Calculated properties

r2SCAN run on wurtzite aluminum arsenide (11-20) surface (P63mc, #186), film thickness 6.1 Å finished: conduction band minimum below the vacuum level = 4.42 eV; vs experimental value: AlAs (F-43m): electron affinity = 3.5 eV (300 K)
PBE run on AgCo3 (100) surface (I4/mmm, #139), film thickness 7.4 Å finished: density of electronic states g(E) within roughly 0.2 eV on either side of the Fermi level = 1.141 states/eV per atom, near-EF spin polarization = -75.02 %, largest atomic spin magnetic moment = 1.805 Bohr magnetons
PBE run on W2Zr (I41/amd, #141), with -2.4% equibiaxial strain applied parallel to (001) finished: unit-cell parameter a = 5.283 angstrom, lattice parameter c = 7.856 angstrom
PBE run on Sn3Ge6Si (Cm), neutral Li interstitial, 30-atom cell finished: maximum change in position of a host atom = 0.123 angstrom
PBE run on LiInO (110) surface (P4/mmm, #123), film thickness 10.7 Å finished: average nearest-neighbor distance ⟨dNN⟩ = 2.113 angstrom, film thickness (nucleus to nucleus) = 9.169 angstrom, shortest nearest-neighbor distance = 1.967 angstrom
r2SCAN run on SnGe2Si7C2 (Cm) finished: ρ_calc = 3.793 g/cm³, average nearest-neighbor distance ⟨dNN⟩ = 2.120 angstrom, unit-cell parameter a = 16.09 angstrom, cell parameter along the b axis = 3.611 angstrom, lattice parameter c = 7.514 angstrom, ∠(a, c) of the conventional cell = 103.6 degrees
LDA run on B3Sb2As (100) surface (Imm2, #44), film thickness 7.2 Å finished: ionisation energy = 5.19 eV
PBEsol run on Ga3AlN4 (Amm2), neutral Al vacancy, 32-atom cell finished: mean outward relaxation of the nearest neighbours around the defect = 0.262 angstrom, maximum change in position of a host atom = 0.265 angstrom
PBE+D3(BJ) run on ordered HfSe0.75Te1.25 (P3m1, #156), P_Se (site 3 of 3), 16.7% P-doped finished: density of electronic states g(E) within roughly 0.4 eV on either side of the Fermi level = 0.305 states/eV per atom
revPBE run on ZnO (P63mc), Cu substituting for Zn (site 1 of 2), 25% Cu (remark: doubtful: the moment doesn't fit the electron count, so bands are partly filled on this k-mesh) finished: total spin magnetic moment of the cell = 0.840 Bohr magnetons, largest atomic spin magnetic moment = 0.511 Bohr magnetons
PBE run on Si3C2 (R-3m, #166), N_C (site 2 of 2), 1 in every 16 substituted finished: ΔE_sub = -0.15 eV
PBE run on ordered Ge1.5Si1.5N4 (P-6, #174), In_Si, 1 in every 6 substituted finished: unit-cell parameter a = 8.059 angstrom, lattice parameter c = 3.076 angstrom, average distance from the dopant site to its 4 nearest neighbors = 2.046 angstrom, lattice volume change on a per-atom basis = 5.031 %
HSEsol run on AlGaO3 (Cm, #8) finished: theoretical band gap = 4.76 eV; vs experimental value: AlGaO3 (alloy, R-3c): band gap = 6.45 eV (film, XPS energy-loss onset)
r²SCAN+rVV10 run on ordered W0.5Mo0.5N (11-20) surface (P3m1, #156), film thickness 5.8 Å (remark: doubtful: the gap is so narrow that the bands may be crossed or inverted) finished: theoretical band gap = 0.08 eV
PBE run on TiSiC2 (11-20) surface (P63mc, #186), film thickness 4.8 Å finished: ionisation energy = 4.18 eV
LDA run on AlNbO4 (Cmmm), (010) surface, 9.7 Å film finished: conduction band minimum below the vacuum level = 5.94 eV
PBEsol run on Ge2Sb2SeSTe3 (Cm) finished: formation energy = -0.10 eV/atom
HSE06@PBE run on In2GaP3 (Imm2), (010) surface, 18.2 Å film finished: theoretical band gap = 1.82 eV
PBE run on WAlCN (P3m1, #156), Vac_N^{0}, 36 atoms per supercell finished: density of electronic states g(E) within roughly 0.4 eV on either side of the Fermi level = 0.349 states/eV per atom
PBE+D3(BJ) run on WMo3S8 (Pm) finished: average volume per atom = 17.6 A^3/atom
PBE run on ScInN2 (R-3m), (11-20) surface, 9.8 Å film finished: ionisation energy = 4.01 eV
PBEsol run on In2Ga2SbAsBi2 (R3m, #160) finished: ρ_calc = 6.439 g/cm³, average nearest-neighbor distance ⟨dNN⟩ = 2.695 angstrom, unit-cell parameter a = 4.504 angstrom, lattice parameter c = 86.64 angstrom, Sb–neighbour distance averaged over the 4 closest atoms = 2.742 angstrom, As–neighbour distance averaged over the 4 closest atoms = 2.644 angstrom
LDA+SOC run on ruthenium (0001) surface, film thickness 8.6 Å finished: density of electronic states g(E) within roughly 0.2 eV on either side of the Fermi level = 1.261 states/eV per atom
PBE run on Ti3WSi4 (Pmm2, #25), Si_Ti^{0} (site 3 of 3), -0.5% biaxial strain in the (001) plane ({10-10} of the parent hexagonal lattice), 32-atom supercell finished: density of electronic states g(E) within roughly 0.4 eV on either side of the Fermi level = 0.564 states/eV per atom